Simulation summary

1. MoZrP2 [Imm2, orthorhombic], uniaxial strain ∥ [001]: +0.5%: PET-OMAD-S (machine-learned potential) average volume per atom 16.0 Å^3/atom
2. AlCuIrRu [P4mm, tetragonal]: RPBE average volume per atom 13.7 Å^3/atom
3. SrLiN [P42/mmc, tetragonal]: GGA-PBEsol average volume per atom 17.9 Å^3/atom
4. SbNbN2Cl2 [R3m, rhombohedral]: optB88-vdW average volume per atom 17.9 Å^3/atom
5. anatase TiO2 [I41/amd, tetragonal]: GGA-PBE average volume per atom 11.7 Å^3/atom; vs lab value: volume = 12.01 Å³/atom (diffraction)
6. Al3GaAs4 [P-3m1, trigonal]: PET-MAD-S 1.6 (machine-learned potential) average volume per atom 18.5 Å^3/atom
7. stannite-type SnZnCu2S4, uniaxial strain ∥ [001]: +0.8%: DFT-LDA average volume per atom 19.2 Å^3/atom; vs lab value: unstrained SnZnCu2S4 (I-4): volume = 20.02 Å³/atom (293 K, diffraction)
8. AlLiS2 [P3m1, trigonal]: GGA-PBEsol average volume per atom 19.7 Å^3/atom
9. Al4SeS3 [P3m1, trigonal]: RPBE+D3 average volume per atom 22.8 Å^3/atom
10. CaF2-type CoSi2, biaxial ε∥ = -1.5%, (111) plane: r²SCAN average volume per atom 12.3 Å^3/atom; vs lab value: unstrained CoSi2 (Fm-3m): volume = 12.87 Å³/atom (diffraction)
11. Al2YScO6 [I-42m, tetragonal]: GGA-PBEsol average volume per atom 9.7 Å^3/atom
12. LuSi2 [P6/mmm, hexagonal], biaxial ε∥ = +1.5%, (0001) plane: GGA-PBE average volume per atom 18.7 Å^3/atom; vs lab value: unstrained LuSi2 (P6/mmm): volume = 16.31 Å³/atom (diffraction)
13. NbTaO5 [Pmm2, orthorhombic], uniaxial strain ∥ [001]: +0.5%: SevenNet-0+D3(BJ) (machine-learned potential) (remark: doubtful) average volume per atom 12.7 Å^3/atom
14. SbI3 [P63, hexagonal]: rev-vdW-DF2 average volume per atom 41.0 Å^3/atom; vs lab value: SbI3 (R-3): volume = 42.20 Å³/atom (diffraction)
15. Ga3AlAs4 [I-42m], +2% uniaxial strain along [100]: GGA-PBEsol average volume per atom 23.2 Å^3/atom
16. SnLuPBr [R3m, rhombohedral], uniaxial strain ∥ [0001]: -0.75%: rVV10 average volume per atom 27.9 Å^3/atom
17. BaPbTiSnO6 [F-43m], +2.4% uniaxial strain along [001]: DFT-LDA average volume per atom 12.8 Å^3/atom
18. LiNiGa4 [I4/mcm]: GGA-PBE average volume per atom 15.6 Å^3/atom
19. SnGe2SiO8 [Pm, monoclinic], uniaxial strain ∥ [010]: -3%: rigid-ion Morse (force field) average volume per atom 9.6 Å^3/atom
20. zinc-blende SiGe: DFT-LDA average volume per atom 20.6 Å^3/atom
21. NbTaNa2O6 [R3, rhombohedral]: SevenNet-l3i5+D3(BJ) (machine-learned potential) average volume per atom 12.1 Å^3/atom
22. Al2InAs2Sb [Cm, monoclinic]: GGA-PBE average volume per atom 27.5 Å^3/atom
23. Hf3TiO8 [P2/m], at 3 GPa: PET-MAD-S 1.6 (machine-learned potential) average volume per atom 11.8 Å^3/atom
24. InZn3PAs2 [P-6m2, hexagonal]: r²SCAN average volume per atom 20.8 Å^3/atom
25. CuAl2 [I4/mmm, tetragonal], under 9 GPa: SevenNet-0 (machine-learned potential) average volume per atom 13.4 Å^3/atom; vs lab value: CuAl2 (I4/mcm) at ambient pressure: volume = 14.96 Å³/atom (diffraction)
26. Cu3SbP2Cl2 [Fmm2]: PBE+D3 average volume per atom 20.4 Å^3/atom
27. WAu2S4 [P-42m, tetragonal], uniaxial strain ∥ [110]: -3%: PET-OMat-S+D3(BJ) (machine-learned potential) average volume per atom 24.0 Å^3/atom
28. InSc3N4 [C2/m, monoclinic], uniaxial strain ∥ [001]: +0.75%: PET-OMat-S (machine-learned potential) average volume per atom 12.0 Å^3/atom
29. NbNiAl2 [I-4m2], +1% uniaxial strain along [100]: MACE-MPA-0 (machine-learned potential) average volume per atom 14.9 Å^3/atom
30. GeSi6C7 [R3m], +0.5% uniaxial strain along [11-20]: GGA-PBE average volume per atom 10.8 Å^3/atom
31. TiY2SiO7 [Cm, monoclinic]: MACE-MPA-0 (machine-learned potential) average volume per atom 14.3 Å^3/atom
32. rhodochrosite (MnCO3) [R-3c, rhombohedral], biaxial ε∥ = -1%, (10-10) plane: r²SCAN average volume per atom 10.1 Å^3/atom; vs lab value: unstrained MnCO3 (R-3c): volume = 10.29 Å³/atom (295 K, diffraction)